DFT results

formula  symmetry  lab value  method  result
VTaNb2C4  No. 119  -  r2SCAN  single-crystal elastic constant C33 670.8 GPa; single-crystal elastic constant C44 185.8 GPa; ν_H 0.222; polycrystalline longitudinal sound velocity 8.186 km/s; speed of sound (shear waves, polycrystal) 4.894 km/s; Debye temperature derived from elastic moduli 731.2 K
W2MoN3  P-6m2  -  r2SCAN  single-crystal elastic constant C33 640.0 GPa; single-crystal elastic constant C44 87.97 GPa; ν_H 0.323; polycrystalline longitudinal sound velocity 6.452 km/s; speed of sound (shear waves, polycrystal) 3.301 km/s; Debye temperature derived from elastic moduli 507.9 K
Co2HfSi2  No. 139  -  PBEsol  single-crystal elastic constant C33 356.8 GPa; single-crystal elastic constant C44 120.6 GPa; ν_H 0.266; polycrystalline longitudinal sound velocity 6.310 km/s; speed of sound (shear waves, polycrystal) 3.561 km/s; Debye temperature derived from elastic moduli 502.0 K
zircon-type LuPO4  -  C33 382 GPa (Brillouin scattering), C44 84.6 GPa (Brillouin scattering), Poisson's ratio 0.31 (Hill average of elastic constants measured by Brillouin scattering), longitudinal speed of sound 6.4 km/s (as a Hill average, from the elastic constants), transverse speed of sound 3.351 km/s (single crystal, Hill average of earlier measured single-crystal elastic constants), Debye temperature 495.1 K (single crystal, from elastic constants)  PBEsol  single-crystal elastic constant C33 381.6 GPa; single-crystal elastic constant C44 81.57 GPa; ν_H 0.301; polycrystalline longitudinal sound velocity 6.230 km/s; speed of sound (shear waves, polycrystal) 3.325 km/s; Debye temperature derived from elastic moduli 490.6 K
LaRuGa  No. 129  -  PBEsol  single-crystal elastic constant C33 84.81 GPa; single-crystal elastic constant C44 4.97 GPa; unscreened plasma energy averaged over polarisation directions 2.558 eV; intraband plasma frequency ω_p (E ∥ ab) 2.548 eV; bare c-axis plasma frequency ω_p,c 2.578 eV; ρ × λ (directional average) 27.68 10⁻¹⁶ Ω m²
ordered Sc0.5Al0.5N  No. 166  -  PBEsol  single-crystal elastic constant C33 510.7 GPa; single-crystal elastic constant C44 143.9 GPa; ν_H 0.220; polycrystalline longitudinal sound velocity 10.25 km/s; speed of sound (shear waves, polycrystal) 6.137 km/s; Debye temperature derived from elastic moduli 946.0 K
PtCoNiAl3  No. 99  -  PBEsol  single-crystal elastic constant C33 226.0 GPa; single-crystal elastic constant C44 116.0 GPa; unscreened plasma energy averaged over polarisation directions 5.138 eV; intraband plasma frequency ω_p (E ∥ ab) 5.055 eV; bare c-axis plasma frequency ω_p,c 5.298 eV; ρ × λ (directional average) 12.02 10⁻¹⁶ Ω m²
HfVWC2  No. 160  -  PBEsol  single-crystal elastic constant C33 481.5 GPa; single-crystal elastic constant C44 144.5 GPa; unscreened plasma energy averaged over polarisation directions 4.181 eV; intraband plasma frequency ω_p (E ∥ ab) 4.170 eV; bare c-axis plasma frequency ω_p,c 4.202 eV; ρ × λ (directional average) 15.50 10⁻¹⁶ Ω m²